GW (G0W0@PBE) run on hexagonal SnSSe [No. 186], biaxially strained by +0.8% in the (0001) plane finished: calculated energy gap = 1.11 eV; vs expt.: SnSSe (alloy, P-3m1): band gap = 1.59 eV (nanostructure, diffuse reflectance)
PBE run on cubic perovskite KMgF3 finished: calculated energy gap = 6.97 eV